DFT results

- cuprite (Cu2O), +6.75% shear, axes [110] and [001]: HSE mean electron mass 0.88 electron masses [experiment: unstrained Cu2O (cuprite, Pn-3m): electron mass = 1 m_e (single crystal, 1.2 K, magneto-absorption up to 32 T with exciton level fit)]
- C20H14N2 (space group #2): r²SCAN+D3(BJ)-ATM mean electron mass 2.96 electron masses
- CsBe4As3 (space group #123): r²SCAN mean electron mass 0.36 electron masses
- C7H3ClN2O2 (space group #2): HSE06+D3(BJ) (remark: doubtful) mean electron mass 8.68 electron masses
- Sn2Cd3SeTe4 (space group Cm): AM05 (remark: doubtful) mean electron mass 0.96 electron masses
- ordered Mg0.5Zn0.5Se (space group #160): GGA-PBEsol mean electron mass 0.13 electron masses
- Cs4RbAuO2Te (space group #123), cell parameters taken from Cs4RbAuO2Se: rSCAN mean electron mass 0.90 electron masses
- C18H14N2S4 (space group #14), biaxially strained by -1% in the (100) plane: r²SCAN+D3(BJ) (remark: doubtful: the result may have an error that comes from the set-up or the analysis) mean electron mass 2.21 electron masses